First-principles data

When Co (hcp, P63/mmc) is measured, the work function is 5.1 eV ((0001) face, 300 K, photoemission). Within r2SCAN, the (0001) facet of dhcp Co (6.0 Å thin film) is found to have an E_vac − EF of 5.08 eV.

The (0001) facet of Li2MgPb (P6_3/mmc, #194) (17.3 Å thin film) was studied in PBE (remark: doubtful: the k-mesh, or the interpolation on it, may be too coarse), where its E_vac − EF equals 2.83 eV.

Within PBE+D3(BJ), the (010) facet of AgInSn (Cm, #8) (10.6 Å thin film) is found to have an E_vac − EF of 4.04 eV.

A sheet of PdTaNbSe6 (Cm, #8) (layer count 1) was studied in rVV10, where its E_vac − EF equals 5.27 eV.

Within LDA, a sheet of TaMoS4 (Pmmn) (2 layers) is found to have an E_vac − EF of 6.21 eV.

A substitutional P impurity at the S site (site 2 of 3) in a sheet of ordered MoS1.5Se0.5 (8.33% P-doped) was studied in PBEsol (remark: doubtful), where its E_vac − EF equals 5.61 eV.

Within PBEsol, the (010) surface of NbWSi4 (P21/m) (9.1 Å film) is found to have an E_vac − EF of 4.17 eV.

Within HSE06, a substitutional P impurity at the Se site (site 3 of 3) in a sheet of W2MoS3Se3 (16.7% P-doped) (remark: doubtful) is found to have an E_vac − EF of 5.85 eV.